First-principles data

ScGaAlN3 (Imm2) was studied in GW (G₀W₀@PBE), where its theoretical smallest valence-to-conduction band gap at the same k-point equals 3.244 eV. ordered LiCl$_{0.75}$Br$_{0.25}$ (C2/m, monoclinic) (+2.4% biaxial strain parallel to (010), zero out-of-plane strain) was studied in PBE0@PBE, where its theoretical smallest valence-to-conduction band gap at the same k-point equals 7.291 eV. Within PBEsol, GeSiN$_2$O (Cc, monoclinic) (under biaxial strain of +1.5% in the (001) plane) is found to have a theoretical smallest valence-to-conduction band gap at the same k-point of 3.587 eV. Within GW (G₀W₀@PBE), rock-salt PbTe (Fm-3m) is found to have a theoretical smallest valence-to-conduction band gap at the same k-point of 1.084 eV. In experiments on PbTe (Fm-3m), the smallest direct gap is 0.32 eV (rocksalt, 300 K, direct). Within PBEsol, rutile SnO2 (P42/mnm) (-1.5% uniaxial strain along [001]) is found to have a theoretical smallest valence-to-conduction band gap at the same k-point of 1.022 eV. In experiments on unstrained SnO2 (P42/mnm), the band gap is 3.6 eV (bulk). ordered Mg$_{0.5}$Zn$_{0.5}$O (Amm2, orthorhombic) was studied in HSE06@PBE, where its theoretical smallest valence-to-conduction band gap at the same k-point equals 4.684 eV. Experiment gives Mg0.5Zn0.5O (alloy, P63mc) a band gap of 4.5 eV (film). A 2D sheet of ordered W$_{0.5}$Mo$_{0.5}$S$_2$ was studied in r²SCAN, where its theoretical smallest valence-to-conduction band gap at the same k-point equals 1.832 eV. Within RPBE, ordered Mg$_{0.625}$Zn$_{0.375}$O (R3m, rhombohedral) is found to have a theoretical smallest valence-to-conduction band gap at the same k-point of 2.483 eV. ScNbO4 (P-4m2) was studied in r2SCAN+D3(BJ)-ATM, where its theoretical smallest valence-to-conduction band gap at the same k-point equals 2.600 eV. When ScNbO4 (monoclinic wolframite-type, P2/c) is measured, the band gap is 4.8 eV (powder, UV-vis diffuse reflectance). paraelectric LiNbO$_3$ (under biaxial strain of +0.5% in the (11$\bar{2}$0) plane) was studied in PBE0@PBE, where its theoretical smallest valence-to-conduction band gap at the same k-point equals 5.168 eV. Experiment gives unstrained LiNbO3 (R3c) a smallest direct gap of 3.9 eV (single crystal, 298 K, direct transition). Ba2LaNbO6 (C2/m) was studied in PBEsol, where its theoretical smallest valence-to-conduction band gap at the same k-point equals 3.265 eV. ordered Mg$_{0.5}$Zn$_{0.5}$Se$_{0.25}$Te$_{0.75}$ (Pmm2, orthorhombic) (shear strain of +5.4% between the [001] and [010] directions) was studied in GLLB-SC, where its theoretical smallest valence-to-conduction band gap at the same k-point equals 2.273 eV. Cs$_2$SrV$_4$O$_{12}$ (P4/mmm, tetragonal) was studied in HSE06, where its theoretical smallest valence-to-conduction band gap at the same k-point equals 4.159 eV. Within GW (G₀W₀@LDA), B2 RbCl (ε_[110] = +1.2%, uniaxial) is found to have a theoretical smallest valence-to-conduction band gap at the same k-point of 7.836 eV. As measured, unstrained RbCl (Fm-3m) has a band gap of 8.5 eV. orthorhombic ZnGeN2 (Pna21) was studied in PBE0@PBE, where its theoretical smallest valence-to-conduction band gap at the same k-point equals 3.606 eV. As measured, ZnGeN2 (Pna21) has a band gap of 3.3 eV (orthorhombic, direct). wurtzite CdS (P6$_3$mc, hexagonal) (ε_[0001] = -2.4%, uniaxial) was studied in PBEsol, where its theoretical smallest valence-to-conduction band gap at the same k-point equals 1.120 eV. Experimentally, unstrained CdS (wurtzite, P63mc) has a band gap of 2.5 eV (bulk).